the RPA on formation and cohesion (on r2SCAN's orbitals) gives W6Ge (space group P4/nmm, #129) a ΔE_f^RPA of 0.05 eV/atom and a RPA atomization energy per atom of 7.73 eV/atom.
DFT-r2SCAN predicts that AuInHfO5 (space group P2_12_12_1, #19) has an atomic volume of 13.5 Å³ per atom.
DFT-r2SCAN gives MnO (space group C2/c) a magnetic moment per atom of 0.00 μB per atom.
r2SCAN+rVV10 gives LaCuSiTe4 (space group Pnn2, #34) a magnetic moment per atom of 0.00 μB per atom.
DFT-r2SCAN gives MoSiC2 (space group P63mc) a computed electronic band gap of 0.00 eV.
DFT-r2SCAN predicts that the (11-20) HfNbMn3Ga surface (space group P6_3mc, #186) has a workfunction of 4.01 eV.
r2SCAN+U gives CaAgVO4 (space group Cmcm, #63) (spin polarization neglected) an atomic volume of 13.9 Å³ per atom. As measured, CaAgVO4 (Pnma) has a volume of 13.83 Å³/atom (diffraction).
r2SCAN+rVV10 gives CsIn4Bi3 (space group R-3c, #167) a magnetic moment per atom of 0.00 μB per atom.
diffusion Monte Carlo on cohesion (with LDA's fixed nodes, against r2SCAN) gives Cs4(OCN)Cl3 (space group I4mm, #107) a DMC correction to E_coh of 0.06 eV/atom.
DFT-r2SCAN predicts that the (102) surface of AgThNTe (space group P4/nmm) has a surface energy of 0.66 J m⁻².
DFT-r2SCAN gives CaIrO3F (space group Pc, #7) a formation energy from the elements of -1.98 eV/atom.
DFT-r2SCAN gives LaYb2N3 (space group P6_3/mmc, #194) a formation energy from the elements of -1.37 eV/atom.
DFT-r2SCAN gives TaBeB (space group P6_3/mmc, #194) a modulus of elasticity in shear of 240 GPa and a tensile modulus of 548 GPa.
r2SCAN+U+rVV10 predicts that Cu7MgO8 (space group P-1) has a modulus of elasticity in shear of 55.2 GPa and a tensile modulus of 146 GPa.
DFT-r2SCAN gives the (1 -1 0) Nb2V4O9 surface (space group P1, #1) a surface energy of 1.44 J m⁻².
DFT-r2SCAN predicts that Cs2BaI4 (space group I-42d, #122) has a bulk elastic modulus of 14 GPa.
DFT-r2SCAN predicts that V6NiGe (space group Pm-3, #200) has a bulk elastic modulus of 200 GPa.
r2SCAN+rVV10 gives the (1 1 2) AgZnGaSe3 surface (space group Cm, #8) a surface energy of 0.50 J m⁻².
DFT-r2SCAN gives Na2ZnGe (space group P6_3/mmc, #194) a modulus of elasticity in shear of 27 GPa and a tensile modulus of 62 GPa.
r2SCAN+rVV10 gives NiFeAl2S5 (space group C2/m, #12) a largest atomic magnetic moment of 2.96 μB, a magnetisation μ_0M of 0.02 T, a modulus of the electron spin polarization P(E_F) of 75 % and an E(lowest non-FM order) − E(FM) of -81 meV per magnetic atom.
DFT-r2SCAN predicts that the (0 2 3) Tc2MnB surface (space group Cmcm, #63) has a workfunction of 4.62 eV.
r2SCAN+rVV10 gives Mo2MnB2 (space group P4/mbm, #127) a computed electronic band gap of 0.00 eV.
r2SCAN+U gives CaVO2 (space group R-3m, #166) a magnetic moment per atom of 0.00 μB per atom.
DFT-r2SCAN predicts that W2N3 (ditungsten trinitride) (space group Cm, #8) has a bulk elastic modulus of 287 GPa.
r2SCAN+U predicts that InTi2RuO5 (space group P21/m) has an atomic volume of 13.3 Å³ per atom.
DFT-r2SCAN gives Pd4Al3Ge (space group R3, #146) a mass density of 8.25 g/cm^3, an energy relative to competing phases of 24 meV atom⁻¹, an E_coh per atom of 4.66 eV/atom and a DOS at E_F of 0.20 per eV per atom.
diffusion Monte Carlo on cohesion (with LDA's fixed nodes) gives Be4AlC2N (space group P6_3mc, #186) a diffusion Monte Carlo cohesive energy of 5.17 eV/atom.
DFT-r2SCAN predicts that the (1 -2 2) Ti6Ni5Ga surface (space group P-1, #2) has a workfunction of 4.11 eV.
DFT-r2SCAN predicts that ScGaSiO5 (space group C2/m, #12) (spin polarization neglected) has an atomic volume of 13.0 Å³ per atom.
r2SCAN+rVV10 gives LaTaON2 (lanthanum tantalum oxynitride) (space group I2_12_12_1, #24) a formation energy from the elements of -2.29 eV/atom.
r2SCAN+U gives Gd4MgMnCr2O12 (space group P-1, #2) a mass density of 7.46 g/cm^3 and an energy relative to competing phases of 8 meV atom⁻¹.
DFT-r2SCAN gives LuVSi (space group P-62m, #189) a mass density of 7.66 g/cm^3, an energy relative to competing phases of 48 meV atom⁻¹, an E_coh per atom of 5.17 eV/atom and a DOS at E_F of 0.66 per eV per atom.